PBEsol+D3(BJ) predicts that Ba₃Sr₃AsP₂Br₃ in No. 8 (remark: doubtful) has a mean electron mass of 0.41 electron masses.
SevenNet-0 (machine-learned potential) gives Sr₂Cd₂In₆O₁₂Te in No. 42 a bulk modulus of 54 GPa.
optB86b-vdW predicts that MgAgSe2O6 in C2/m (+2.4% uniaxial strain along [100], other dimensions held) has a density of states within about 0.2 eV of the Fermi level of 0.245 states/eV per atom.
WC gives LiZrPdIn in F-43m a calculated band gap of 0.64 eV.
DFT-HSE06 gives Mg₄LaY in No. 216 a density of states within about 0.2 eV of the Fermi level of 0.778 states/eV per atom.
DFT-PBEsol predicts that Cd2HgSeTe2 in Cm (+3.38% shear strain between [001] and [010]) has a lowest optical phonon at the zone centre (negative if imaginary) of 26.78 cm⁻¹.
DFT-PBEsol gives 2H delafossite AgAlO₂ ((112̄0)-plane biaxial strain: +0.75%) a volume of 11.1 Å³ per atom. Experiment gives unstrained AgAlO2 (P63/mmc) a volume of 11.09 Å³/atom (diffraction).
DFT-PBEsol gives BaPb₂V₆O₁₈ in No. 5 (remark: doubtful: the cell and its end members may not have kept one structure) an energy of mixing from BaV2O6 and PbV2O6 in the C222 structure of 0.035 meV/atom.
DFT-PBEsol gives Ba3Ti2Te6 in I4/mmm a density of states within about 0.4 eV of the Fermi level of 0.746 states/eV per atom, a spin polarisation near the Fermi level of 50.27 %, a shear modulus (Hill average) of 13.38 GPa, a Young's modulus (Hill average) of 35.72 GPa, an elastic constant C11 of 64.04 GPa and an elastic constant C12 of 33.79 GPa.
DFT-PBEsol predicts that Ga₂BAlN₃As in No. 6 (remark: without LO-TO splitting) has a top optical phonon of 876 cm⁻¹.
r2SCAN+SOC predicts that Ga₄BSb₅ in No. 160 has a density of states within about 0.2 eV of the Fermi level of 0.023 states/eV per atom.
HISS predicts that CsCl-type RuSi in Pm-3m (+1.12% shear strain between [110] and [001]) has a lowest optical phonon at the zone centre (negative if imaginary) of 218.8 cm⁻¹.
rVV10 predicts that BN in No. 187 has a calculated band gap of 4.29 eV. In the lab, it shows an optical gap of 6.04 eV (deep-UV cryogenic micro-photoluminescence of the exciton).
DFT-PBEsol gives BeGaAlTe₄ in No. 82 ((001)-plane biaxial strain: +1.6%) an energy relative to the unstrained cell of 2.544 meV/atom and a mean in-plane stress, positive in tension of 0.976 GPa.
DFT-PBEsol gives Li₃PTeSe₃ in No. 8 a volume of 23.7 Å³ per atom.
DFT (LDA) predicts that Sc2NiGa in P4/mmm has a density of states within about 0.2 eV of the Fermi level of 0.643 states/eV per atom and a mean Fermi velocity of 3.510 10⁵ m/s.
DFT-r2SCAN gives CaBi₂HfO₆ in No. 146 ((0001)-plane biaxial strain: -2.4%) a lowest optical phonon at the zone centre (negative if imaginary) of 71.92 cm⁻¹.
DFT-r2SCAN predicts that YPd₃Ga₄ in No. 123 has a density of states within about 0.2 eV of the Fermi level of 0.458 states/eV per atom.
HSEsol+SOC gives MgYAl in P63/mmc a volume of 23.1 Å³ per atom.
MACE-MPA-0+D3(BJ) (machine-learned potential) predicts that ScAl₃GeO₈ in No. 8 has an elastic Debye temperature of 699.7 K.
DFT-PBEsol gives MgPb₂SnSe₂S₂ in No. 10 an energy of formation of -0.67 eV per atom.
DFT-PBEsol gives LiNbO3-type LiTaO₃ ((101̄0)-plane biaxial strain: -0.8%) (remark: without LO-TO splitting) a top optical phonon of 909 cm⁻¹.
mBJ gives KAgH₂F₄ in No. 97 a calculated smallest direct gap of 5.965 eV.
r2SCAN+D3(BJ)-ATM predicts that Na2Hf2O5 in C2/m has a mean electron mass of 0.53 electron masses.